{"compound": "ordered MoS1.5Se0.5", "space_group": "P3m1", "method": "LDA", "average electron effective mass [m₀]": 0.56}
{"compound": "TiGeO4", "space_group": "P-421m", "method": "SevenNet-0 (machine-learned potential)", "V/N [Å3/atom]": 10.3}
{"compound": "Ti3Nb intermetallic", "space_group": "Pm-3m", "method": "PBE", "V/N [Å3/atom]": 17.6}
{"compound": "scandium titanium nitride ScTi3N4", "space_group": "Pm-3m", "method": "PBE", "K_0 [GPa]": 255}
{"compound": "V2S5", "space_group": "Cmmm", "system": "started as Cmmm", "method": "PBE", "unit-cell parameter a [Å]": 4.627, "lattice constant b [Å]": 14.79, "c lattice constant [Å]": 4.525, "density [g/cm^3]": 2.812, "mean nearest-neighbour (NN) spacing [Å]": 2.275, "minimum pair distance r_min around V sites [Å]": 2.216, "experiment": "V2S5 (phase not stated): density 3 g/cm³ (specific gravity)"}
{"compound": "HfO2", "space_group": "P42/nmc", "method": "PBEsol", "remark": "doubtful: two programs disagree under PBEsol", "lowest zone-center optical phonon frequency (negative if imaginary) [1/cm]": 78.12}
{"compound": "skutterudite-type NiSb3", "method": "r2SCAN", "electronic density of states near the Fermi level (within about 0.4 eV) [states/eV per atom]": 0.477}
{"compound": "theta-TaN", "method": "AM05", "electronic density of states near the Fermi level (within about 0.2 eV) [states/eV per atom]": 0.035, "G_H [GPa]": 257.8, "Young's modulus (Voigt–Reuss–Hill average) [GPa]": 626.2, "C11 [GPa]": 677.7, "C12 [GPa]": 220.1, "C13 [GPa]": 158.8, "experiment": "TaN (hexagonal): Young's modulus 590 GPa"}
{"compound": "Si2CGe", "space_group": "R3m", "method": "r²SCAN+D3(BJ)", "electronic density of states near the Fermi level (within about 0.2 eV) [states/eV per atom]": 0.171}
{"compound": "sodium copper oxide Na3Cu5O4", "space_group": "Cm", "system": "biaxial ε_∥ = -1.6%, (001) plane", "method": "PBEsol", "unit-cell parameter a [Å]": 5.636, "lattice constant b [Å]": 5.945, "c lattice constant [Å]": 9.719, "density [g/cm^3]": 4.615, "mean nearest-neighbour (NN) spacing [Å]": 1.936, "distance from oxygen to the closest atom in its first coordination shell [Å]": 1.780}
{"compound": "Li12Mn4SO11", "space_group": "Amm2", "method": "PBEsol", "remark": "not the ground state; doubtful", "maximum site-projected spin moment [Bohr magnetons]": 2.893}
{"compound": "CdZnSSe", "space_group": "P3m1", "method": "mBJ", "calculated minimum direct energy gap [eV]": 2.034, "experiment": "Cd0.5Zn0.5S0.5Se0.5 (wurtzite, P63mc): band gap 2.45 eV (film, 300 K, optical transmission)"}
{"compound": "TbMn9Si4", "space_group": "I4/mcm", "method": "PBE", "enthalpy of formation [eV per atom]": -0.38}
{"compound": "MnCdB4H16", "space_group": "Cmm2", "method": "PET-OMat-S (machine-learned potential)", "lowest zone-center optical phonon frequency (negative if imaginary) [1/cm]": -136.9}
{"compound": "cubic perovskite CsHgF3", "system": "biaxial ε_∥ = +1.2%, (001) plane", "method": "PBE", "V/N [Å3/atom]": 20.9, "experiment": "unstrained CsHgF3 (Pm-3m): volume 19.09 Å³/atom (diffraction)"}
{"compound": "Mg7S6Se", "space_group": "Imm2", "method": "r2SCAN", "average electron effective mass [m₀]": 0.27}
{"compound": "Cs2K3CuO2Te", "space_group": "P-4m2", "method": "MACE-MPA-0 (machine-learned potential)", "enthalpy of formation [eV per atom]": -1.09}
{"compound": "MoReS2Se2", "space_group": "P-6m2", "method": "PBEsol", "remark": "doubtful: it includes the strain energy of another functional's geometry", "enthalpy of formation [eV per atom]": -0.54}
{"compound": "Ga2AlBAs4", "space_group": "Pm", "method": "PET-OMat-S+D3(BJ) (machine-learned potential)", "V/N [Å3/atom]": 20.4}
{"compound": "NbPtSe4", "space_group": "P2/m", "method": "PBE+D3(BJ)", "electronic density of states near the Fermi level (within about 0.2 eV) [states/eV per atom]": 0.616}
{"compound": "hafnium vanadium nitride HfV4N5", "space_group": "Immm", "method": "r2SCAN", "V/N [Å3/atom]": 9.4}
{"compound": "6R-CaGe2", "method": "PET-OMat-S (machine-learned potential)", "V/N [Å3/atom]": 24.1}
{"compound": "tantalum zirconium nitride Ta4ZrN5", "space_group": "P-6m2", "method": "PET-OMat-S (machine-learned potential)", "remark": "without LO-TO splitting", "highest phonon wavenumber at q = 0 (without LO–TO splitting) [1/cm]": 601}
{"compound": "barium scandium hafnium oxide BaSc2HfO6", "space_group": "P4/mmm", "method": "PBE", "average electron effective mass [m₀]": 0.61}